We ran PBE+D3(BJ) on HfSSe (space group #156) and found that its volume is 22.9 Å³ per atom.
We ran r²SCAN on ZrTiNiSi3 (space group Amm2) and found that its theoretical band gap is 0.00 eV.
When a tellurium-for-antimony substitution (site 1 of 4) in Al2As3Ga5Sb4 (space group #160) (dopant: Te, 25%) is calculated with GGA-PBE (remark: doubtful), the lattice constant c is 74.56 Å, the mean distance from the doped site to its 4 nearest neighbours is 2.824 Å and the change in volume per atom is 2.706 %.
When α-BiB3O6 (space group C2) is calculated with PBE0, the theoretical widest gap near the Fermi level is 6.024 eV and the theoretical gap between filled and empty levels is 6.024 eV. Measurements on it find a band gap of 4.55 eV (single crystal).
We ran SCAN on a tellurium-for-phosphorus substitution (9-fold site) in Co6LiP4 (space group #187) (dopant: Te, 12.5%) and found that its density of states within about 0.4 eV of the Fermi level is 0.559 states/eV per atom.
When the (001) surface of FeB-type TiSi (space group Pnma) (10.0 Å film) is calculated with GGA-PBEsol, the density of states within about 0.2 eV of the Fermi level is 0.868 states/eV per atom.
When a neutral vacant zinc site in B2 AuZn (space group #221) (calculated in a cell of 32 atoms) is calculated with GGA-PBEsol, the density of states within about 0.4 eV of the Fermi level is 0.247 states/eV per atom.
We ran GGA-PBE on Li2Mg4NiPt (space group #166) and found that its density of states within about 0.4 eV of the Fermi level is 0.407 states/eV per atom.
We ran MACE-MPA-0 (machine-learned potential) on the (010) surface of CoCuNiSn (space group #11) (4.3 Å slab) and found that its surface energy is 1.06 J/m².
When the (0001) surface of hexagonal Na3Sb (space group P63/mmc) (9.5 Å film) is calculated with HSE06@PBE, the theoretical band gap is 1.13 eV. As measured, Na3Sb (hexagonal, P63/mmc) has a band gap of 1.1 eV (n-type photocathode).
When the (110) surface of body-centered cubic potassium metal (11.1 Å slab) is calculated with vdW-DF2, the surface energy is 0.19 J/m². As measured, K (bcc, Im-3m) has a mean surface energy of 0.149 J/m².
When the (11-20) surface of AgCo (space group #166) (9.3 Å slab) is calculated with GGA-PBEsol, the surface energy is 1.35 J/m².
When a (110) film of AgSe (about 10 Å thick) is calculated with r²SCAN+SOC, the density of states within about 0.2 eV of the Fermi level is 0.907 states/eV per atom.
When the (10-11) surface of hcp copper (5.9 Å slab) is calculated with GGA-PBEsol, the work function is 4.75 eV. In experiments on Cu (Fm-3m), the work function is 4.48 eV.
When an ultrathin sheet of ordered PtPdSe2Te0.5S1.5 is calculated with r²SCAN, the mean electron effective mass is 1.31 electron masses.
We ran GGA-PBEsol on Hf4Tl2Sn (space group Cmmm) and found that its density is 13.66 g/cm³, its mean distance to the nearest neighbour is 2.847 Å, its lattice constant a is 5.684 Å, its lattice constant b is 9.845 Å, its lattice constant c is 5.394 Å and its mean distance from Tl to its 12 nearest neighbours is 3.060 Å.
We ran PBE+D3 on an ultrathin sheet of ordered GaTe0.5Se0.5 and found that its theoretical widest gap near the Fermi level is 1.380 eV and its theoretical gap between filled and empty levels is 1.380 eV.
We ran GGA-PBEsol on an ultrathin sheet of carbon (space group #69) (2-layer) (remark: doubtful) and found that its work function is 4.32 eV. Experimentally, C (P63/mmc) has a work function of 4.8 eV (film, 7 layers, Kelvin probe force microscopy in ultra-high vacuum).
We ran GGA-PBE on a nitrogen-for-carbon substitution in rock-salt zirconium monocarbide (site fraction 1/16) and found that its density of states within about 0.4 eV of the Fermi level is 0.164 states/eV per atom.
When the (110) surface of Al2CoNi (space group #123) (8.2 Å slab) is calculated with GGA-PBE, the mean distance to the nearest neighbour is 2.443 Å, the distance between the film's outermost nuclei is 6.311 Å and the shortest distance between two atoms is 2.397 Å.
When ordered Mg0.5Cd0.5S0.5Te0.375Se0.125 (space group #44) is calculated with GGA-PBEsol, the hole mass (harmonic mean over directions) is 0.354 m_e and the energy of mixing from MgCdSSe and MgCdSTe in the Pmm2 structure is 5.318 meV/atom.
We ran PBEsol+D3 on a sheet of Sb4SeTe5 (space group C2/m) (1 layer) (remark: doubtful: it includes the strain energy of another functional's geometry) and found that its formation energy is -0.05 eV per atom.
When the (110) surface of Mn2NiPd (space group #123) (8.1 Å slab) is calculated with GGA-PBEsol, the density of states within about 0.2 eV of the Fermi level is 0.569 states/eV per atom, the spin polarisation near the Fermi level is -20.70 % and the largest spin moment on one atom is 3.757 μB.
We ran GGA-PBEsol on the (100) surface of SbTeTh (space group #129) (6.6 Å slab) and found that its theoretical band gap is 0.00 eV.
When a neutral vacant boron site in a sheet of boron nitride (32-atom simulation cell, N-rich chemical potentials) is calculated with r²SCAN, the formation energy is 7.66 eV.
When CHf5N4 (space group #87) is calculated with r²SCAN, the density of states within about 0.4 eV of the Fermi level is 0.260 states/eV per atom.
When an ultrathin sheet of Hf3S3Se5Ta (space group #6) (2-layer) is calculated with PBE+D3(BJ), the mean distance to the nearest neighbour is 2.562 Å, the height between the outermost atoms is 9.335 Å and the mean spacing of the layers is 6.025 Å.
When O4TiV (space group #65) is calculated with GGA-PBEsol, the volume is 10.0 Å³ per atom.
When Y2ScInAlN5 (space group Imm2) is calculated with SevenNet-l3i5 (machine-learned potential), the highest zone-centre vibration of the computed cell is 636.5 cm⁻¹.
When the (010) surface of lead sesquioxide (space group #14) (11.5 Å slab) is calculated with GGA-PBE, the ionization potential is 5.03 eV.
When a tellurium-for-phosphorus substitution in ordered In0.5Al0.5P0.5As0.5 (space group #25) (site fraction 1/8) is calculated with GGA-PBEsol, the substitution energy is 1.12 eV.
We ran PW91 on a sulfur-for-fluorine substitution in wurtzite lithium fluoride (space group #186) (site fraction 1/18) (remark: doubtful: it includes the strain energy of another functional's geometry) and found that its substitution energy is 6.45 eV.